## marcasite-type RuTe2 (Pnnm), temperature: 300
r2SCAN results
c-axis κ_lat at room temperature from first-principles Boltzmann transport (r²SCAN): 26.30 W/(m·K)

## monoclinic ordered MgSnAs0.5P1.5 (C2)
r²SCAN+rVV10 results
net magnetic moment μ: 0.00 Bohr magnetons per atom

## hexagonal Cr3Os7C2 (P-6m2)
r2SCAN results
volume: 12.0 Å3/atom

## cubic MgSc2S4 (Fd-3m)
HSE06 results
theoretical min. direct gap: 2.63 eV
observed: band gap = 3.0 eV (powder, 300 K, optical)

## β-MoSi2 (P6222), temperature: 300
Boltzmann equation in r²SCAN results
r2SCAN BTE phonon thermal conductivity κ_ph in the direction of poorest heat conduction at room temperature: 16.33 W/(m·K)
max-to-min anisotropy ratio of the phonon thermal conductivity at room temperature from r²SCAN BTE calculations: 1.53
mean fractional phonon linewidth at room temperature from r²SCAN Boltzmann transport calculations: 0.44 %
coherence fraction κ_C/(κ_P + κ_C) at room temperature from r2SCAN BTE calculations: 1.35 %

## orthorhombic Ga3GeSbAs2 (Imm2)
r²SCAN+rVV10 results
E_f: -0.26 eV atom⁻¹

## rhombohedral MgSb2I2 (R3m), temperature: 600, bands: hse06, carriers: electrons, doping: 19
AMSET without the carriers' screening of phonons (r²SCAN's bands fitted to HSE06's, with spin-orbit coupling) results
polar optical phonon scattering rate of electrons in the pure crystal at 600 K: 84.1 per ps
S (AMSET, n_e = 10¹⁹ cm⁻³, T = 600 K): -453 μV/K

## hexagonal BeBCN3 (P63/m)
r2SCAN results
K_0: 115 GPa

## monoclinic CrTiSbO6 (P2/c)
r²SCAN+U results
E_f: -2.37 eV atom⁻¹

## PaGe (Fm-3m)
PBEsol results
ρ_calc: 10.45 g/cm^3
DOS at the Fermi level: 1.44 per eV per atom

## Mn3O5 (C2/c)
r²SCAN+U results
theoretical band gap E_g: 0.00 eV

## (041)-oriented orthorhombic YB2C3 surface (Cmmm)
r2SCAN results
specific surface energy: 1.84 J/m^2